| crystal | symmetry | system | measured | functional | remark | result |
|---|---|---|---|---|---|---|
| In2GaAlO4 | P-3m1 | - | - | GGA-PBEsol | - | formation energy from the elements -1.89 eV per atom |
| tetragonal PbTiO3 | P4mm | +1.5% biaxial strain in the (001) plane | - | revTPSS | - | directionally averaged hole effective mass (harmonic mean) 0.472 m0 |
| triclinic Zr3Se2S4 | P-1 | -0.5% biaxial strain in the (001) plane | - | r2SCAN+D3(BJ) | - | calculated minimum direct band gap 1.439 eV |
| hexagonal ordered In0.5Ga0.5S | P-6m2 | - | - | PBE+D3(BJ) | without LO-TO splitting | highest phonon wavenumber at q = 0 (without LO–TO splitting) 333 cm-1 |
| 1T-HfSe2 | P-3m1 | - | band gap = 1.13 eV | GW (G₀W₀@LDA) | - | calculated band gap 0.71 eV |
| trigonal TiCu | P3m1 | - | TiCu (P4/nmm): formation enthalpy = -19.2 kJ/mol, or -0.0995 eV/atom (powder, high-temperature calorimetry) | AM05 | doubtful: it includes the strain energy of another functional's geometry | formation energy from the elements 0.10 eV per atom |
| Cd2SSe | P3m1 | - | - | PW91 | - | calculated minimum direct band gap 0.611 eV |
| CdHgSe2 | P-4m2 | - | - | RPBE | - | mean atomic volume 31.8 A^3/atom |
| monoclinic ordered TiVSi1.5Ge0.5 | Pm | -2% uniaxial strain along [010] | - | GGA-PBE | - | mean atomic volume 14.3 A^3/atom |
| monoclinic HfTi2VO8 | P2 | - | - | r²SCAN | - | net spin moment 0.08 μB/atom |
| rhombohedral NiAg | R-3m | - | - | vdW-DF2 | - | mean atomic volume 16.0 A^3/atom |
| rhombohedral Hf2Mo3N5 | R-3m | - | - | GGA-PBEsol | - | calculated band gap 0.00 eV |
| Na5SrCaP3 | I-4m2 | - | - | GGA-PBE | - | mean atomic volume 26.0 A^3/atom |
| tetragonal ordered Sn0.2Si0.8C | I-4m2 | - | - | GGA-PBE | - | mean atomic volume 11.5 A^3/atom |
| orthorhombic Sb2Se3 | Pnma | -0.75% uniaxial strain along [010] | - | PBE+D3(BJ) | - | longest Sb–X distance (X = first-shell neighbor) 3.107 angstrom; mean strain normal to the load axis 0.252 % |
| AlB2-type HfB2 | P6/mmm | +0.8% uniaxial strain along [0001] | - | MACE-MPA-0 (machine-learned potential) | - | E_strain 0.698 meV/atom; uniaxial normal stress (compression negative) 2.755 GPa |